[r²SCAN] AlB2N3 [Cm]: calculated band gap = 1.59 eV
[HSE06@PBE] B3 AlAs(110) slab, 18.2 Å thick layer: calculated band gap = 1.61 eV [experiment: bulk AlAs (zinc blende, F-43m): band gap = 2.15 eV (300 K, indirect)]
[HSE06@PBE] CsInI2(10-10) slab [P-3m1], 9.0 Å thick layer: calculated band gap = 3.24 eV
[HSE06] Pd2Pt2Br7Cl, 2D form: calculated band gap = 2.50 eV
[r²SCAN+rVV10] MoSeTe [Pnma]: calculated band gap = 0.00 eV
[r²SCAN] Ni2TlS2(101) slab [I4/mmm], 10.7 Å thick layer: calculated band gap = 0.00 eV [experiment: bulk Ni2TlS2 (I4/mmm): band gap = 0 eV (a metal, no gap)]
[revTPSS] zinc-blende InP(110) slab, 6.3 Å thick layer: calculated band gap = 0.68 eV [experiment: bulk InP (cubic (-43m), F-43m): band gap = 1.35 eV]
[r²SCAN] KYS2(11-20) slab [R-3m], 10.1 Å thick layer: calculated band gap = 2.40 eV [experiment: KYS2 (R-3m): band gap = 4.01 eV (doped, band edge in photoluminescence excitation)]
[PBEsol] BaSrZr2O6 [Fm-3m]: calculated band gap = 3.23 eV
[PBE] β-Ge3N4 [P63/m], (0001) surface, 4.6 Å film: calculated band gap = 0.47 eV
[optB88-vdW] ZrS2(100) slab [Pca21], 9.6 Å thick layer: calculated band gap = 1.23 eV [experiment: bulk ZrS2 (phase not stated): band gap = 1.68 eV (single crystal, 298 K, indirect, E perpendicular to c, optical transmission)]
[PBEsol+D3(BJ)] wurtzite InAs(11-20) slab [P63mc], 8.6 Å thick layer: calculated band gap = 1.05 eV [experiment: InAs (wurtzite, P63mc): band gap = 0.44 eV (nanostructure, 300 K, polarized photocurrent spectroscopy)]
[HSE06] TiO2(010) slab [Pnma], 5.7 Å thick layer: calculated band gap = 4.96 eV [experiment: bulk TiO2 (anatase, I41/amd): band gap = 3.26 eV]
[PBE0@PBE] α-quartz-type GaAsO4 [P3121]: calculated band gap = 5.92 eV
[PBEsol] Hf4AuZn(100) slab [C2/m], 22.7 Å thick layer: calculated band gap = 0.00 eV
[HSE06@PBE] Cd2InGa3O8 [R-3m]: calculated band gap = 2.87 eV